Calculated properties

We ran HSE06+D3 on monoclinic NS [P21/c] (at 1.5 GPa) and found that its V/N is 16 Å³/atom.
We ran PET-MAD-S 1.6 (machine-learned potential) on monoclinic Pb5SrTe6 [C2/m] and found that its V/N is 35 Å³/atom.
When cubic Mo2MgSe4 [Fd-3m] is calculated with HISS (remark: not the ground state), the V/N is 24 Å³/atom.
We ran vdW-DF-cx on hcp In [P63/mmc] and found that its V/N is 27 Å³/atom. Experimentally, In (I4/mmm) has a volume of 25.49 Å³/atom (diffraction).
We ran MACE-MPA-0+D3(BJ) (machine-learned potential) on orthorhombic Ga2Ca2O5 [Ima2] and found that its V/N is 12 Å³/atom.
We ran vdW-DF2 on tetragonal InB2N2P [I-4m2] and found that its V/N is 11 Å³/atom.
When trigonal GaB2P3 [P3m1] (at 4 GPa) is calculated with vdW-DF3-opt2, the V/N is 14 Å³/atom.
When MgGeN2 [R-3m] is calculated with PET-MAD-S 1.6 (machine-learned potential), the V/N is 14 Å³/atom.
We ran GGA-PBEsol on trigonal ordered InP0.75As0.25 [P3m1] (+1.6% uniaxial strain along [0001]) and found that its V/N is 26 Å³/atom.
We ran rev-vdW-DF2 on rhombohedral Al2MgS4 [R-3m] and found that its V/N is 21 Å³/atom. Measurements on Al2MgS4 (Pnma) find a volume of 19.10 Å³/atom (diffraction).
When orthorhombic Ca2Cs2Br5Cl [Amm2] is calculated with r²SCAN, the V/N is 36 Å³/atom.
When orthorhombic AlInB2Sb4 [Pmm2] is calculated with GGA-PBEsol, the V/N is 24 Å³/atom.